Calculated properties

| Crystal | Symmetry | Case | Theory | Remark | Result | measured |
|---|---|---|---|---|---|---|
| Fe3Cu | Pm-3m | - | GGA-PBEsol | doubtful | mixing energy relative to Fe and Cu in the Fm-3m structure 86.44 meV per atom | - |
| Ga4Al3PAs6 | R3m | - | GGA-PBE | doubtful: it includes the strain energy of another functional's geometry | ΔEf -0.42 eV/atom | - |
| OsCoSb4 | P2/m, No. 10 | (110) surface plane, 5.6 Å slab | LDA | - | DOS near EF (about ±0.2 eV) 0.367 states/eV per atom | - |
| Al2B3N4P | Imm2, No. 44 | - | GGA-PBE | - | a-axis length 2.909 angstrom; lattice parameter b 2.916 angstrom; c 21.02 angstrom | - |
| In3PAsSb | P3m1, No. 156 | - | GGA-PBE | - | wavenumber of the lowest-lying optical phonon at the Brillouin zone centre (negative if imaginary) 33.78 cm^-1 | - |
| AuAg | P-6m2, No. 187 | neutral Au_{Ag}, 36-atom simulation cell | GGA-PBEsol | doubtful | DOS near EF (about ±0.4 eV) 0.311 states/eV per atom | - |
| ilmenite-type magnesium metastannate | - | (11-20) surface plane, 5.3 Å slab | GGA-PBEsol | - | surface formation energy 1.40 J m⁻² | - |
| Mn2CdSi | P4/mmm, No. 123 | (110) surface plane, 3.9 Å slab | GGA-PBEsol | - | E_vac − EF 4.36 eV | - |
| rhombohedral tungsten disulphide | - | 2D slab, 1 ML | r²SCAN | - | ionization potential 5.90 eV | WS2 (R3m): ionisation energy = 5.74 eV (film, 1 layer) |
| SnGeO4 | Cmmm | (010) surface, 13.1 Å film | GGA-PBEsol | - | mean NN distance 1.933 angstrom; height difference between the highest and lowest nuclei in the film 12.47 angstrom; minimum nearest-neighbour distance 1.850 angstrom | - |
| CdZnS2 | R3m, No. 160 | (11-20) surface plane, 5.9 Å slab | GGA-PBEsol | - | ionization potential 5.93 eV | - |
| LaMnSi2 | Cmcm | (001) surface, 6.0 Å film | r2SCAN+rVV10 | - | DOS near EF (about ±0.2 eV) 0.353 states/eV per atom; spin polarization near the Fermi level -34.75 %; maximum spin magnetic moment on a single atom 3.325 Bohr magnetons | - |
| WRuN | P4/nmm | - | GGA-PBEsol | - | DOS near EF (about ±0.2 eV) 0.690 states/eV per atom | - |
| dimolybdenum carbide | Pbcn, No. 60 | - | MACE-MPA-0 (machine-learned potential) | - | ΔEf -0.16 eV/atom | formation enthalpy = -52.3 kJ/mol (orthorhombic, 298 K) |
| Li2IrReO6 | R3, No. 146 | neutral Li_{i}, 40 atoms per supercell, pure elements as reference | RPBE | doubtful: it includes the strain energy of another functional's geometry | formation energy E_f -1.29 eV | - |
| In2AlP3 | P-3m1 | neutral In-on-P antisite (next to 6 In), 24-atom cell | GGA-PBEsol | - | mean outward displacement of first-shell atoms from the defect site 0.176 angstrom; largest displacement magnitude among host-lattice atoms 0.178 angstrom | - |